Calculated properties

Within PBE, BiVO4 (space group Cmcm) is found to have a magnetization M of 0.00 μB per atom. Within r2SCAN, Sc3NiCuSi (space group C2) is found to have a volume per atom of 17.5 Å^3/atom. perovskite BiSrO₃ was studied in HSE06, where its computed min. direct gap equals 2.26 eV, its calculated density equals 7.45 g/cm³ and its energy relative to competing phases equals 11 meV/atom. 1T-PtS₂ was studied in r2SCAN+rVV10, where its volume per atom equals 18.7 Å^3/atom. Experimentally, it has a volume of 18.26 Å³/atom (diffraction).